PBEsol gives Gd2In (space group P6_3/mmc, No. 194) a crystallographic density Dx of 8.608 g/cm³, an average nearest-neighbour interatomic distance of 3.173 Å, a lattice parameter a of 5.357 Å, a unit-cell parameter c of 6.664 Å and a mean Gd–neighbor distance (11 nearest neighbors) of 3.423 Å. In the lab, it shows a = 5.413, c = 6.756 Å (powder).
r2SCAN predicts that CdHg2TeSSe (space group P2_1, No. 4) has a crystallographic density Dx of 6.955 g/cm³, an average nearest-neighbour interatomic distance of 2.621 Å, a lattice parameter a of 7.583 Å, a lattice parameter b of 7.191 Å, a unit-cell parameter c of 7.600 Å and a ∠(a, c) of the conventional cell of 119.9 deg.
r2SCAN predicts that AgTaNb2W4 (space group C2/m, No. 12) has a crystallographic density Dx of 15.02 g/cm³, an average nearest-neighbour interatomic distance of 2.762 Å, a lattice parameter a of 5.582 Å, a lattice parameter b of 9.131 Å, a unit-cell parameter c of 5.573 Å and a ∠(a, c) of the conventional cell of 109.6 deg.
r2SCAN gives NaLu2NbO6 (space group R3, No. 146) a crystallographic density Dx of 7.100 g/cm³, an average nearest-neighbour interatomic distance of 2.065 Å, a lattice parameter a of 5.548 Å, a unit-cell parameter c of 14.79 Å and a ⟨d⟩ from the Na site to its 3 NNs of 2.281 Å.